crystal & symmetry & system & lab value & method & calculated band-gap energy [eV] \\
\hline
monoclinic Al2TaNbO8 & Cm & biaxially strained by +3.6% in the (001) plane & - & HSE06@PBE & 5.59 \\
trigonal ordered MoS1.5Se0.5 & P3m1 & P = 1.5 GPa & MoS1.5Se0.5 (alloy, P63/mmc): optical gap = 1.79 eV (1 layer, photoluminescence) & HSE06@PBE & 1.20 \\